hilgardite-1A (Ca2B5O9Cl·H2O) (P1): theory against experiment

### Density
| source | value | notes |
|---|---|---|
| r2SCAN meta-GGA | 2.68 g/cm³ | calculated |
| measured | 2.71 g/cm³ | hilgardite, triclinic, single crystal |
| measured | 2.72 g/cm³ | parahilgardite, calculated from X-ray cell |

### Volume
| source | value | notes |
|---|---|---|
| r2SCAN meta-GGA | 10.27 Å³/atom | calculated |
| measured | 10.24 Å³/atom | 297 K, diffraction |